Computed values

When MnFe2Ni3 (C2/m, no. 12) (-0.5% equibiaxial strain in (100)) is calculated with PET-OMat-S (machine-learned potential), the atomic volume is 11.4 Å³ per atom. We ran SevenNet-0+D3(BJ) (machine-learned potential) on GeSiN2O (Cc, no. 9) and found that its atomic volume is 12.8 Å³ per atom. We ran SevenNet-0 (machine-learned potential) on Au3Cd2 (P-3m1) and found that its atomic volume is 21.5 Å³ per atom. When MoWO6 (P4mm, no. 99) (uniaxially strained by +3% along [100]) is calculated with DFT-PBE, the atomic volume is 14.4 Å³ per atom. When Ga4P3As (R-3m, no. 166) is calculated with GFN1-xTB (tight binding), the atomic volume is 18.8 Å³ per atom. We ran DFT-PBEsol on Ca2CuO2Cl2 (I4/mmm, no. 139) (+2.4% equibiaxial strain in (001)) and found that its atomic volume is 15.9 Å³ per atom. Experiment gives unstrained Ca2CuO2Cl2 (I4/mmm) a volume of 15.99 Å³/atom (diffraction). We ran PBE+D3(BJ) on TaWMo2Se8 (Cm, no. 8) (uniaxially strained by +2.25% along [001]) and found that its atomic volume is 20.4 Å³ per atom. When BiInO2Se (I4mm, no. 107) is calculated with DFT-PBE, the atomic volume is 18.2 Å³ per atom. We ran DFT-PBEsol on CdO (Fm-3m) and found that its atomic volume is 13.0 Å³ per atom. Measurements on it find a volume of 12.95 Å³/atom (diffraction). We ran PET-OMat-S (machine-learned potential) on Cs2KHoCl6 (Fm-3m, no. 225) and found that its atomic volume is 36.2 Å³ per atom. We ran r2SCAN+SOC on HfPtSi4 (Amm2, no. 38) (at a pressure of 4 GPa) and found that its atomic volume is 14.8 Å³ per atom. When α-LiBi (at a pressure of 1 GPa) is calculated with DFT-PBEsol, the atomic volume is 22.5 Å³ per atom. We ran r2SCAN+D3(BJ) on TiSiO4 (P2, no. 3) (uniaxially strained by -3% along [001]) and found that its atomic volume is 14.5 Å³ per atom. We ran DFT-r2SCAN on B20 FeSi and found that its atomic volume is 10.7 Å³ per atom. When rock-salt ScN (Fm-3m, no. 225) is calculated with DFT-PBE, the atomic volume is 11.5 Å³ per atom. When it is measured, the volume is 10.94 Å³/atom (diffraction). When C5Si7 (P3m1, no. 156) (at a pressure of 6 GPa) is calculated with DFT-PBEsol (remark: doubtful: the k-mesh, or the interpolation on it, may be too coarse), the atomic volume is 11.3 Å³ per atom.